1. Lu3Fe2Co6Ni (space group R-3m, no. 166), lattice fixed to that of Y3Fe2Co6Ni: r²SCAN mean nearest-neighbour (NN) spacing 2.557 angstrom, average Lu-site bond length (first coordination sphere) 3.071 angstrom
2. Ag3TeF8 (space group C222): PBEsol density of states N(E) averaged over approximately EF ± 0.4 eV 0.456 states/eV per atom
3. dolomite CaMgC2O6, ε_[11-20] = +1.6%, uniaxial: r²SCAN energy difference ΔE with respect to the unstrained lattice 1.245 meV/atom, uniaxial normal stress (compression negative) 2.343 GPa
4. K2AgAuCl5F (space group Fmm2, no. 42): ωB97X theoretical energy band gap 6.1 eV
5. Ti3Cu4SiGe (space group P-62m, no. 189): OFR2 density of states N(E) averaged over approximately EF ± 0.4 eV 0.524 states/eV per atom
6. Cr4VSe8 (space group P-3m1, no. 164): PBEsol+DMFT largest screened d-shell local moment in the paramagnetic phase 2.997 Bohr magnetons, largest equal-time local magnetic moment of any d shell 3.272 Bohr magnetons
7. CuAlS2 (space group Fdd2): r²SCAN volume per atom 18 Å3/atom [experiment: CuAlS2 (I-42d): volume 18.57 Å³/atom (diffraction)]
8. Ga4N2PSb (space group Cm, no. 8): r2SCAN+rVV10 length of lattice vector a 11.91 angstrom, cell parameter along the b axis 3.608 angstrom, length of lattice vector c 6.514 angstrom, mass per unit volume 5.523 g/cm3, mean nearest-neighbour (NN) spacing 2.019 angstrom, lattice parameter β (conventional cell) 99.12 degrees
9. MgCd3Zn2S6 (space group Cm, no. 8): r2SCAN+D4 theoretical lowest direct bandgap 2.083 eV
10. Ba6Mo3O14 (space group P3, no. 143): LDA density of states N(E) averaged over approximately EF ± 0.4 eV 0.597 states/eV per atom, spin polarization around the Fermi energy 24.44 %, max. atomic spin moment ms 0.445 Bohr magnetons
11. Co2Al3 (space group P-3m1, no. 164), biaxially strained by +2% in the (11-20) plane: PBEsol density of states N(E) averaged over approximately EF ± 0.2 eV 0.813 states/eV per atom, energy difference ΔE with respect to the unstrained lattice 9.171 meV/atom, mean in-plane stress σ∥ (positive = tensile) 5.312 GPa
12. MgCuPI (space group Pmm2, no. 25): r²SCAN length of lattice vector a 3.707 angstrom, cell parameter along the b axis 4.305 angstrom, length of lattice vector c 6.465 angstrom, mass per unit volume 3.955 g/cm3, mean nearest-neighbour (NN) spacing 2.449 angstrom
13. Rb2LaLuTe4 (space group P2/m, no. 10): r²SCAN (remark: doubtful) conduction-band effective mass 0.50 mₑ
14. NaCu2LaP2 (space group P-3m1): r²SCAN volume per atom 19 Å3/atom
15. YHfCoGe2 (space group I-4m2): MACE-MPA-0 (machine-learned potential) elastic stiffness constant C44 50.78 GPa, polycrystalline Poisson's ratio ν (Hill average) 0.298, longitudinal acoustic velocity (polycrystalline average) 4.495 km s⁻¹, vt (polycrystal) 2.413 km s⁻¹, ΘD (elastic) 302.6 K
16. Bi2Ge3O9 (space group P6_3/m, no. 176): LAK theoretical lowest direct bandgap 3.760 eV
17. high-temperature hexagonal BaAl2O4, +2.4% (0001) biaxial strain, out-of-plane dimension fixed: MACE-MPA-0 (machine-learned potential) energy difference ΔE with respect to the unstrained lattice 10.63 meV/atom, mean in-plane stress σ∥ (positive = tensile) 4.350 GPa
18. MgFeIrSn (space group F-43m, no. 216): PBEsol+DMFT largest screened d-shell local moment in the paramagnetic phase 1.367 Bohr magnetons, largest equal-time local magnetic moment of any d shell 2.068 Bohr magnetons, quasiparticle mass enhancement factor m*/mb 2.362
19. CdInBiTe (space group R3m): PBEsol polycrystalline shear modulus in the Voigt-Reuss-Hill approximation 14.64 GPa, aggregate Young's modulus Y (VRH) 38.88 GPa, elastic stiffness constant C11 60.60 GPa, elastic stiffness constant C12 28.25 GPa, elastic stiffness constant C13 23.86 GPa, elastic stiffness constant C33 65.74 GPa
20. Ba2ZrGeO6 (space group P4/mmm, no. 123), 33% unlike-species pairs, P4/mmm ordering: HSE06 mass per unit volume 6.630 g/cm3, mean nearest-neighbour (NN) spacing 2.132 angstrom
21. Pd3Co (space group P6_3/mmc, no. 194), biaxially strained by +1.5% in the (0001) plane: MACE-MPA-0 (machine-learned potential) volume per atom 15 Å3/atom
22. YCr2AlO6 (space group R3, no. 146), 12% unlike-species pairs, R3 ordering: r²SCAN (remark: not the ground state) volume per atom 10 Å3/atom
23. In2PbF4 (space group I4/mmm): HSE06 theoretical lowest direct bandgap 2.815 eV, median energy of optical excitations 4.859 eV
24. V2MoSn (space group Ama2, no. 40), biaxially strained by +0.75% in the (010) plane: r²SCAN energy difference ΔE with respect to the unstrained lattice 1.518 meV/atom, mean in-plane stress σ∥ (positive = tensile) 2.194 GPa